DFT results

Compound  Symmetry  System  Functional  Remark  Result  experiment
Li₂ScInCl₆  R3̄, No. 148  -  r²SCAN+rVV10  -  distance to the next valence band 1.29 eV  -
NbCo₃Ga₂  P4/mmm, No. 123  -  r²SCAN  -  absorption of a small sphere in water (400 to 700 nm) 14 μm²/μm³; absorption of a small sphere in water (700 to 1350 nm) 5.4 μm²/μm³  -
CoPt₂Te₆  P3̄1m, No. 162  -  r²SCAN+rVV10  -  electrons per atom (filled shells, Co 3d) 8.0; band centre from the Fermi level (filled shells, Co 3d) -1.84 eV; electrons per atom (filled shells, Pt 5d) 8.8; band centre from the Fermi level (filled shells, Pt 5d) -4.15 eV; electrons per atom (filled shells, Te 5s) 1.9; band centre from the Fermi level (filled shells, Te 5s) -11.79 eV  -
RhPdCuSb  F4̄3m, No. 216  -  r²SCAN  elastically unstable  density 10.8 g/cm³  -
C₆H₇ClN₂O₂  P1̄, No. 2  -  r²SCAN+rVV10  -  hole mass (at 13° from [101]) 2.0 m_e; hole mass (at 5° from [110]) 5.2 m_e; hole mass (at 5° from [1−1−1]) 29 m_e  -
Na3PaO4  Fmmm  -  HSE  -  calculated band gap 5.03 eV  -
Y₂GeO₄(CO₃)  P1̄, No. 2  -  r²SCAN  -  electron density of states mass 0.66 m_e; effective density of conduction states at 300 K 1.3e+19 per cm³; distance to the next conduction band 0.47 eV; hole mass 9.0 m_e; hole density of states mass 11 m_e; effective density of valence states at 300 K 9.6e+20 per cm³  -
Ru-1212 (Ru-1212)  P4/mbm, No. 127  -  r²SCAN  -  elastic constant (C11) 311 GPa; elastic constant (C12) 116 GPa; elastic constant (C13) 77.0 GPa; elastic constant (C33) 211 GPa; elastic constant (C44) 52.2 GPa; elastic constant (C66) 101 GPa  -
Ac6WO12  R-3  -  r²SCAN  -  hole mass (in the ab plane) 5.0 m_e; hole mass (along c) 9.6 m_e  -
MgZr₃Zn₂  P4/mmm, No. 123  -  r²SCAN  -  elastic constant (C11) 130 GPa; elastic constant (C12) 81.1 GPa; elastic constant (C13) 82.0 GPa; elastic constant (C33) 112 GPa; elastic constant (C44) 71.2 GPa; elastic constant (C66) 67.5 GPa  -
TaNb3V8  P3m1  -  r²SCAN  -  mean Bader charge (Ta) 0.14 e; mean Bader charge (Nb) 0.41 e; mean Bader charge (V) -0.17 e  -
AlAmTeO₆  P3̄1c, No. 163  -  r²SCAN  -  mean Bader charge (Al) 2.59 e; mean Bader charge (Am) 2.26 e; mean Bader charge (Te) 3.44 e; mean Bader charge (O) -1.38 e  -
TiCrNi6  P-6m2  -  r²SCAN  -  largest spin moment within a sphere 2.52 μB  -
UAuGa  P6₃/mmc, No. 194  -  r²SCAN  -  volume 19.8 Å³/atom  -
Ti₂VCuN  P4/mmm, No. 123  -  r²SCAN  -  mean Bader charge (Ti) 1.36 e; mean Bader charge (V) 0.85 e; mean Bader charge (Cu) -1.53 e; mean Bader charge (N) -2.03 e  -
Sc₂MgZr₂  P3̄m1, No. 164  -  r²SCAN  -  log moment slope with log volume 1.47; hydrostatic bulk modulus 64.1 GPa  -
Ti₃PtN  I4/mcm, No. 140  -  r²SCAN  -  field gradient Vzz (N) 0.09 ×10²¹ V/m²; field gradient's asymmetry (N) 0.00; quadrupole coupling size (N) 0.046 MHz; highest NQR line (N) 0.034 MHz  -
Sr₆SbAs₂P  P2₁/c, No. 14  -  r²SCAN+rVV10  -  mean Bader charge (Sr) 1.39 e; mean Bader charge (Sb) -2.06 e; mean Bader charge (As) -2.09 e; mean Bader charge (P) -2.12 e  -
C₃₀H₂₈N₆NiO₄S₂  P1̄, No. 2  -  r²SCAN+rVV10  -  mean Bader charge (N) -1.01 e; mean Bader charge (H) 0.13 e; mean Bader charge (Ni) 0.76 e; mean Bader charge (C) 0.22 e; mean Bader charge (O) -1.18 e; mean Bader charge (S) -0.16 e  -
Ti₂MoSi₂  P4/mbm, No. 127  -  r²SCAN  -  shear modulus 116 GPa; Young's modulus 288 GPa; Poisson ratio 0.24; density 5.58 g/cm³; hydrostatic bulk modulus 179 GPa; universal anisotropy index 0.25  -
Nb₆Ir₇Al₁₆  Fm3̄m, No. 225  -  r²SCAN  -  absorption of a small sphere in water (400 to 700 nm) 13 μm²/μm³; absorption of a small sphere in water (700 to 1350 nm) 4.6 μm²/μm³  -
Zr4Mn2In5  P2/m  -  r²SCAN  -  resistivity times mean free path along worst axis 45.0 ×10⁻¹⁶ Ω m²; spin polarisation of current 15 %  -
Eu₂RhIrSn₄  Amm2, No. 38  -  r²SCAN  -  states at Fermi level with spin-orbit coupling 0.77 per eV per atom  -
BaAg₃In₂  Cmcm, No. 63  -  r²SCAN  -  quadrupole coupling size (In) 93.7 MHz; highest NQR line (In) 14.9 MHz  -
Ca3Ni3In  Cmcm  -  r²SCAN  -  mean Bader basin volume (Ca) 15.1 Å³; mean Bader basin volume (Ni) 24.6 Å³; mean Bader basin volume (In) 28.4 Å³  -
PuSb  Fm-3m  -  r²SCAN+rVV10  -  largest spin moment within a sphere 4.97 μB  ordered moment 0.75 μB (single crystal, for Pu, neutron diffraction)
Sc3Zr3PdTe2  P-62m  -  r²SCAN  -  states at the Fermi level per eV per atom of its element (Sc 3d) 0.79; states at the Fermi level per eV per atom of its element (Zr 4d) 0.99; states at the Fermi level per eV per atom of its element (Pd 4d) 0.15; states at the Fermi level per eV per atom of its element (Te 5s) 0.004; states at the Fermi level per eV per atom of its element (Te 5p) 0.068  -
Cu₃RuO₆  R3̄, No. 148  -  r²SCAN  -  magnetic moment 0.10 μB/atom  -
Ir₄SnBi₁₂  Im3̄, No. 204  Mössbauer signal from 119Sn nuclei  r²SCAN+rVV10  -  isomer shift against CaSnO3 or SnO2 (Sn) 3.19 mm/s; quadrupole splitting (Sn) 0.00 mm/s  -
Mg₆InGa₅  Immm, No. 71  -  r²SCAN  -  mean Bader basin volume (Mg) 6.9 Å³; mean Bader basin volume (In) 33.8 Å³; mean Bader basin volume (Ga) 30.9 Å³  -
Ti₄Sn₂CO  P3̄m1, No. 164  -  r²SCAN  -  width of hyperbolic range 0.00 eV; mean interband ε2 from 800 to 2500 nm 33  -
ScGaTeO6  P-31c  -  r²SCAN  -  gap slope with pressure 29.5 meV/GPa; calculated gap slope with log volume -5.11 eV; calculated least direct gap slope with log volume -5.51 eV; hydrostatic bulk modulus 173 GPa  -